First-principles data

## tetragonal InScAl2N4 [I-4m2, No. 119]
PBEsol results
volume: 10.2 Å³/atom

## orthorhombic In2AsP [Imm2, No. 44]
HSE06 results
remark: doubtful: it includes the strain energy of another functional's geometry
energy relative to the P4/nmm order: 2.650 meV/atom

## rhombohedral InAl3AsSb3 [R3m, No. 160]
PBEsol results
hole mass (harmonic mean over directions): 0.117 m_e

## orthorhombic NaHCl2 [Pnnm, No. 58]
PBEsol results
mean electron mass: 0.42 m_e

## monoclinic NbRu4Mo [C2/m, No. 12]
PBEsol results
theoretical band gap: 0.00 eV

## PdSn [P6/mmm], on the lattice of AgSn
r2SCAN results
mean distance to the nearest neighbour: 2.927 Å
mean distance from the Pd site to its 10 nearest neighbours: 2.932 Å

## tetragonal WCo2Ni [P4/mmm, No. 123]
r2SCAN results
volume: 11.4 Å³/atom

## triclinic C5H7N11O6 [P-1, No. 2], under 0.5 GPa
vdW-DF-cx results
remark: doubtful
mean electron mass: 4.46 m_e

## monoclinic Na2AuGaF6 [C2/m, No. 12], (100) biaxial strain, ε = -1%
PBEsol results
energy relative to the unstrained cell: 0.736 meV/atom
mean in-plane stress, positive in tension: -0.481 GPa

## triclinic C7H8O2S [P-1, No. 2]
r²SCAN+D3(BJ) results
remark: doubtful
mean electron mass: 2.57 m_e

## Cd2SeTe [P3m1], +4.5% shear strain between [0001] and [11-20]
vdW-DF2 results
energy relative to the unstrained cell: 2.074 meV/atom
shear stress: 0.414 GPa

## monoclinic Y4Co4InGa [C2, No. 5], FM state
HSE06 results
remark: doubtful
energy of formation: -0.37 eV/atom

## rhombohedral Sn7Se5Te2 [R-3m, No. 166]
PBEsol results
volume: 27.6 Å³/atom

## trigonal In2BN2Sb [P3m1, No. 156]
r²SCAN+rVV10 results
density: 6.302 g/cm³
mean distance to the nearest neighbour: 2.032 Å
lattice constant a: 3.414 Å
lattice constant c: 20.38 Å
mean distance from the In site to its first shell of neighbours: 2.133 Å

## Nb2Mo5W5 [P2/c]
HISS results
theoretical band gap: 0.00 eV

## rhombohedral FrCrS2 [R-3m, No. 166], up-up-down-down antiferromagnetic order
BLYP+U results
net moment: 0.00 μB/atom

## orthorhombic C4H10N2O4 [Pccn, No. 56], (010) biaxial strain, ε = -2%
HISS results
mean electron mass: 2.91 m_e

## LiCuAl2Se2S2 [C2]
r²SCAN+rVV10 results
remark: doubtful
hole mass (harmonic mean over directions): 2.671 m_e

## triclinic C4H12F4O2S2Sn2 [P-1, No. 2]
HSE06+D3 results
volume: 12.1 Å³/atom
experiment: volume 11.90 Å³/atom (100 K, diffraction)

## MgLaIrGe2 [I-4m2], +3.6% uniaxial strain along [001], other dimensions held
rMGGAC results
density of states within about 0.2 eV of the Fermi level: 0.425 states/eV per atom

## triclinic C10H6Cl2N2S2 [P-1, No. 2]
r²SCAN+D3(BJ)-ATM results
mean electron mass: 0.95 m_e

## Ti5Pt [Cmmm]
PBEsol results
volume: 15.9 Å³/atom

## orthorhombic BaSrZr2O6 [Amm2, No. 38]
WC results
energy of formation: -3.51 eV/atom

## Cs2NaP [P63/mmc]
r2SCAN results
bulk modulus: 10 GPa